Simulation summary

chromium diantimonide (CrSb₂) [Pnnm, No. 58] / r²SCAN+D4 (remark: in its own antiferromagnetic order) / net magnetic moment: 0.0 μB per atom [lab value: CrSb2 (I4/mcm): saturation moment per atom 0.4 μB (saturation moment)]
Y₅Sn₃ [P6₃/mcm, No. 193] / LAK / formation energy: -0.7 eV per atom [lab value: formation enthalpy -582.4 kJ/mol (calorimetry)]
alpha-silver gallate / r2SCAN / volume: 12 Å³ per atom [lab value: AgGaO2 (Pna21): volume 13.59 Å³/atom (293 K, diffraction)]
tetragonal lanthanum carbide / BLYP / formation energy: -0.3 eV per atom [lab value: formation enthalpy -17 kcal/mol (298 K)]
Ca₅(BO₃)₃F [Cm, No. 8], on the r2SCAN structure / G₀W₀@r²SCAN / calculated least direct gap: 7.32 eV
CsDyZnTe₃ [Cmcm, No. 63] / HSE06, corrected for spin-orbit coupling / formation energy: -1.3 eV per atom
spinel cobalt(II) chromite / PBE0 / net magnetic moment: 0.4 μB per atom [lab value: saturation moment per atom 0.01143 μB (normal cubic spinel, single crystal, magnetometry)]
cubic Laves phase LuIr₂ / r2SCAN / volume: 17 Å³ per atom [lab value: volume 17.25 Å³/atom (diffraction)]
nantokite (copper monochloride) / BEEF-vdW / isotropic shear modulus: 7.33 GPa / isotropic Young's modulus: 20.7 GPa / isotropic Poisson's ratio: 0.414 / elastic constant C11: 47.1 GPa / elastic constant C12: 36.7 GPa / elastic constant C13: 36.7 GPa [lab value: shear modulus 8.78 GPa (zincblende, Hill average from single-crystal stiffnesses, ultrasonic pulse), Young's modulus 24.8 GPa, Poisson's ratio 0.396 (zincblende, Hill average from single-crystal stiffnesses, ultrasonic pulse), C11 45.5 GPa (cubic), C12 36.3 GPa (cubic, single crystal, 298 K)]
antifluorite diberyllium boride / BEEF-vdW / elastic constant C33: 270 GPa / elastic constant C44: 127 GPa / elastic constant C66: 127 GPa
rock salt lanthanum monosulphide / PBE (remark: without LO-TO splitting) / highest zone-center phonon frequency: 252 cm⁻¹
wolframite-type indium orthoniobate / BLYP / formation energy: -2.3 eV per atom
jalpaite (Ag₃CuS₂) / AM05 / calculated least direct gap: 0.11 eV [lab value: band gap 1.05 eV (room-temperature tetragonal, powder, 300 K, diffuse reflectance)]
daubréelite (iron thiochromite) / rev-vdW-DF2 / formation energy: -0.7 eV per atom [lab value: formation enthalpy -566.8 kJ/mol (daubreelite, 298.15 K)]
lacunar spinel GaNb₄S₈ / PBE / volume: 20 Å³ per atom [lab value: volume 19.15 Å³/atom (50 K, diffraction)]
dicalcium ferrite (Ca₂Fe₂O₅) [Pnma, No. 62] / BEEF-vdW / isotropic shear modulus: 49.6 GPa / isotropic Young's modulus: 130 GPa / isotropic Poisson's ratio: 0.312 / elastic constant C11: 184 GPa / elastic constant C12: 83.9 GPa / elastic constant C13: 77.5 GPa
olivine lithium iron(II) phosphate / revPBE / electronic permittivity: 3.60
Rb₃Ta₂AsS₁₁ [Cc, No. 9], on the r2SCAN+rVV10 structure / r²SCANh / calculated band gap: 2.7 eV [lab value: optical gap 2.21 eV (powder, electronic absorption spectroscopy)]
CdIn2S4 [Fd-3m] / BLYP / static dielectric constant: 16 [lab value: static permittivity 17]
zircon-type ytterbium vanadate / vdW-DF3-opt2 / net magnetic moment: 0.2 μB per atom
Na₃VB₆O₁₃ [P2₁2₁2₁, No. 19] / HSE06+D3 / calculated band gap: 5.3 eV
TlHgCl3 [Pnma] / SCAN / calculated band gap: 3.0 eV [lab value: band gap 2.74 eV (single crystal, 292 K, optical absorption edge)]
BaMn₂Sb₂ [I4/mmm, No. 139] / r²SCANh / lattice constant a: 4.452 Å / lattice constant c: 14.504 Å [lab value: a = 4.397, c = 14.33 Å (tetragonal ThCr2Si2-type, single crystal, 300 K, single-crystal XRD)]
SrMgSnSe₄ [Fdd2, No. 43] / AM05 / calculated least direct gap: 1.87 eV